Calculated properties

At the PBE level, Zn<sub>4</sub>CdSSe<sub>2</sub>Te<sub>2</sub> (Cm) shows an average volume per atom of 26.3 Å³/atom.
At the LDA level, Hg<sub>2</sub>STe (R3m) shows an average volume per atom of 28.8 Å³/atom.
According to rigid-ion Morse (force field), low quartz (silicon(IV) oxide) has an average volume per atom of 12.7 Å³/atom. Experimentally, it has a volume of 12.55 Å³/atom (diffraction).
At the rigid-ion Morse (force field) level, hexagonal gadolinium sesquioxide (P-3m1) shows an average volume per atom of 14.9 Å³/atom. Measurements on Gd2O3 (Ia-3) find a volume of 15.70 Å³/atom (diffraction).
At the PBE level, Sn (elemental tin) (Fm-3m) shows an average volume per atom of 28.1 Å³/atom. Experimentally, Sn (I41/amd) has a volume of 27.05 Å³/atom (diffraction).
At the LDA level, LiSbO<sub>2</sub> (P4mm) (remark: doubtful: it relaxed to a cell whose proportions differ from the given one's by over 8%) shows an average volume per atom of 13.2 Å³/atom.
At the SevenNet-0 (machine-learned potential) level, Rb<sub>2</sub>BiSbAl<sub>2</sub>O<sub>7</sub> (P3m1) shows an average volume per atom of 19.3 Å³/atom.
According to PET-OMat-S+D3(BJ) (machine-learned potential), lithium scandium telluride (LiScTe<sub>2</sub>) (R3m) has an average volume per atom of 31.9 Å³/atom.
At the MACE-MPA-0 (machine-learned potential) level, zirconium vanadium nitride (Zr<sub>3</sub>VN<sub>4</sub>) (Cmmm) shows an average volume per atom of 11.4 Å³/atom.
According to PBEsol, InGa<sub>2</sub>Sb<sub>2</sub>Bi (P3m1) has an average volume per atom of 31.6 Å³/atom.
At the r²SCAN+D3(BJ) level, TaW<sub>2</sub>ZrSe<sub>6</sub>S<sub>2</sub> (Pm) shows an average volume per atom of 21.3 Å³/atom.
At the PBEsol level, spinel cadmium indium oxide shows an average volume per atom of 14.2 Å³/atom. In experiments on it, the volume is 13.75 Å³/atom (diffraction).
According to SevenNet-l3i5 (machine-learned potential), AuO<sub>2</sub> (gold dioxide) (I4<sub>1</sub>/amd) has an average volume per atom of 14.7 Å³/atom.
According to WC, Ba2ZrSnO6 (Fm-3m) has an average volume per atom of 14.3 Å³/atom.
According to PBE, WMo (Imma) has an average volume per atom of 16.0 Å³/atom.
At the WC level, hafnium zirconium titanium oxide (HfZrTi<sub>2</sub>O<sub>8</sub>) (Pm) shows an average volume per atom of 17.9 Å³/atom.
At the PET-OMAD-S+D3(BJ) (machine-learned potential) level, magnesium zinc chloride (MgZnCl<sub>4</sub>) (P2/m) shows an average volume per atom of 20.4 Å³/atom.
At the PET-OMat-S (machine-learned potential) level, GaAl<sub>4</sub>As<sub>3</sub>Sb<sub>2</sub> (R3m) shows an average volume per atom of 26.2 Å³/atom.
According to rVV10, SnGeF<sub>4</sub> (P2<sub>1</sub>) has an average volume per atom of 16.5 Å³/atom.
According to PBEsol, AuZn (R-3m) has an average volume per atom of 15.6 Å³/atom. When AuZn (Pm-3m) is measured, the volume is 16.23 Å³/atom (diffraction).
At the PBE level, cadmium mercury zinc telluride (Cd<sub>3</sub>HgZnTe<sub>5</sub>) (R3m) shows an average volume per atom of 35.0 Å³/atom.
At the r2SCAN level, In<sub>2</sub>AlAs<sub>2</sub>Sb (Imm2) shows an average volume per atom of 28.7 Å³/atom.
According to PBEsol, hafnium molybdenum nitride (HfMoN<sub>2</sub>) (P-6m2) has an average volume per atom of 12.3 Å³/atom.
At the WC level, CsKAgGaF<sub>6</sub> (F-43m) shows an average volume per atom of 16.2 Å³/atom.